* GaInPSb (R3m): MACE-MPA-0 (machine-learned potential) (remark: without LO-TO splitting) highest zone-center phonon frequency 318 cm⁻¹
* AlPO₄ (I4̄), under biaxial strain of +2% in the (001) plane, other dimensions fixed: GGA-PBEsol lowest optical phonon at the zone centre (negative if imaginary) 100.1 cm⁻¹, mean electronic relative permittivity 2.128, long-wavelength refractive index (mean over directions) 1.459, birefringence (extraordinary less ordinary index) 0.000 [observed: unstrained AlPO4 (P3221): electronic permittivity 2.32 (in the basal plane, optical value quoted from Weber's handbook); unstrained AlPO4 (berlinite, hexagonal, P3121): refractive index 1.529 (at 589 nm)]
* Mg₄TeO₇ (F4̄3m), under biaxial strain of -3.6% in the (001) plane, other dimensions fixed: PET-OMat-S (machine-learned potential) energy relative to the unstrained cell 29.04 meV/atom, mean in-plane stress, positive in tension -10.28 GPa
* ScInAlN₃ (P3m1), shear strain of +5.4% between the [11̄00] and [0001] directions: PET-OMat-S (machine-learned potential) energy relative to the unstrained cell 10.65 meV/atom, shear stress 5.859 GPa
* HfTiO4 (I-4m2), +2.4% biaxial strain in the (001) plane: HSEsol computed band gap 3.53 eV [observed: HfTiO4 (orthorhombic, Pbcn): optical gap 3.42 eV (nanostructure, nanocrystalline sputtered film, allowed indirect transition, optical transmission)]
* Si₂CN₄ (Aea2), (001)-plane biaxial strain: +2.4%: GFN1-xTB (tight binding) computed band gap 3.66 eV
* AuAlCl₄ (C2/m): DFT-LDA hole mass (harmonic mean over directions) 2.555 m_e
* Zr5CN4 (C2/m), +1% biaxial strain in the (001) plane: GGA-PBE volume 12.6 Å³ per atom
* beta-In₂Se₃: PBE+D3(BJ) density 6.246 g/cm³, mean distance to the nearest neighbour 2.720 Å, lattice constant a 3.976 Å, lattice constant c 27.18 Å, mean distance from the In site to its 6 nearest neighbours 2.804 Å [observed: a = 4.025, c = 28.762 Å (α (rhombohedral, R)); In2Se3 (phase not stated): density 5.67 g/cm³ (300 K)]
* Cu₃Bi (Fm3̄m): GGA-PBEsol (remark: without LO-TO splitting) highest zone-center phonon frequency 133 cm⁻¹
* Ni₄MgGe (P6̄m2), external pressure of 10 GPa: GGA-PBEsol volume 11.1 Å³ per atom
* rock-salt TaC (Fm-3m), +3% uniaxial strain along [001], other dimensions held: PET-MAD-S 1.6 (machine-learned potential) energy relative to the unstrained cell 16.90 meV/atom, uniaxial stress, positive in tension 15.43 GPa
* NbWS₂Se₂, two-dimensional structure, in-plane strain: +1.5%, biaxial: CHGNet 0.3.0 (machine-learned potential) energy relative to the unstrained cell 4.101 meV/atom, mean in-plane stress, positive in tension 1.391 N/m
* Li2PtF6 (P42/mnm), +3% biaxial strain in the (001) plane, other dimensions held: GGA-PBE energy relative to the unstrained cell 6.800 meV/atom, mean in-plane stress, positive in tension 2.839 GPa
* Pb2SSe (Pmm2): revPBE lowest optical phonon at the zone centre (negative if imaginary) -32.55 cm⁻¹
* TaW₂SnS₈ (Pmm2): PBE+D3(BJ) formation energy -0.69 eV per atom
* β-BeO, (001)-plane biaxial strain: +1%: GGA-PBEsol lowest optical phonon at the zone centre (negative if imaginary) 186.0 cm⁻¹, mean electronic relative permittivity 3.046 [observed: unstrained BeO (P63mc): electronic permittivity 2.93 (infrared Lorentz oscillator parameter)]
* InGaSe2, sheet, +1% biaxial strain in its plane: GGA-PBEsol (remark: without LO-TO splitting) highest zone-center phonon frequency 269 cm⁻¹
* GeSe, sheet, +1.5% biaxial strain in its plane: r²SCAN ionization potential 4.56 eV
* YSc₂InN₄ (I4/mmm), uniaxial [100] strain of +2.25%, laterally clamped: GGA-PBEsol lowest optical phonon at the zone centre (negative if imaginary) 32.08 cm⁻¹
* RuAl (P2₁3), cell parameters taken from RuSi: DFT-LDA (remark: without LO-TO splitting) highest zone-center phonon frequency 450 cm⁻¹
* AuCo₃In₄ (P3m1): vdW-DF-C09 (remark: doubtful: it includes the strain energy of another functional's geometry) formation energy 0.32 eV per atom
* NbMoS₄ (P6̄m2), -0.5% uniaxial deformation along [112̄0]: PBE+D3(BJ) density of states within about 0.2 eV of the Fermi level 0.426 states/eV per atom, energy relative to the unstrained cell 0.322 meV/atom, uniaxial stress, positive in tension -0.949 GPa
* Ge₂SiN₄ (Pm), under biaxial strain of +3% in the (001) plane, other dimensions fixed: PBE+D3(BJ) hole mass (harmonic mean over directions) 1.326 m_e